* Mn2Pd4InSn in R-3m, spins alternating (0001) planes: PBEsol+SOC magnetic moment 0.00 μ_B/atom
* In2AlSb3 in I4/mmm, +3% uniaxial strain along [110]: DFT-PBEsol cell volume per atom 26.5 Å³ per atom
* CO2 phase III, at 6 GPa: HSE06+D3 m_e* 1.15 m0
* NiCu5Al4 in P3m1: EAM (force field) cell volume per atom 13.8 Å³ per atom
* NbIrSi in F-43m: PET-OMat-S (machine-learned potential) B_0 205 GPa
* Ta3Au2 in I4/mmm: MACE-MPA-0 (machine-learned potential) cell volume per atom 17.8 Å³ per atom
* LaZn3Al in I4mm, -1.6% uniaxial strain along [110]: DFT-r2SCAN length of lattice vector a 4.316 angstrom, cell parameter along the c axis 10.51 angstrom, theoretical density 6.142 g/cc, average nearest-neighbor distance 2.681 angstrom, d_min(Al–first shell) 2.521 angstrom, longest Al–neighbour distance in the first coordination sphere 2.564 angstrom
* B2 CoSi: OFR2 density of states N(E) averaged over approximately E_F ± 0.2 eV 0.785 states/eV per atom, mean carrier speed at the Fermi energy 2.323 10⁵ m/s, spin polarization near the Fermi level -67.12 %, largest on-site spin moment 0.697 Bohr magnetons
* W3MoSe4Te4 in Cm: r2SCAN+D3(BJ) d_min(Mo–first shell) 2.538 angstrom, longest Mo–neighbour distance in the first coordination sphere 2.713 angstrom
* Nb5Ni in Cmmm, -1% uniaxial strain along [001]: DFT-PBEsol cell volume per atom 16.2 Å³ per atom [experiment: unstrained Nb5Ni (Fd-3m): volume = 16.44 Å³/atom (diffraction)]
* KInBiH in P3m1: r2SCANh theoretical E_g 0.77 eV
* Ca2PtO4 in Cmmm: MACE-MPA-0 (machine-learned potential) enthalpy of formation -2.19 eV atom⁻¹
* Au8Zn2Tl in C2/m: PET-MAD-S 1.6 (machine-learned potential) (remark: doubtful: it relaxed to a cell whose proportions differ from the given one's by over 8%) B_0 96 GPa
* MnCo2Pt9 in P4/mmm: DFT-HSE06 cell volume per atom 14.8 Å³ per atom
* W4MoN5 in P-6m2: PET-OMat-S (machine-learned potential) Hill shear modulus 133.8 GPa, Young's modulus (Voigt–Reuss–Hill average) 356.9 GPa, c11 601.9 GPa, c12 217.9 GPa, c13 258.3 GPa, c33 557.0 GPa
* rock-salt PbPo: DFT-PBEsol enthalpy of formation -0.23 eV atom⁻¹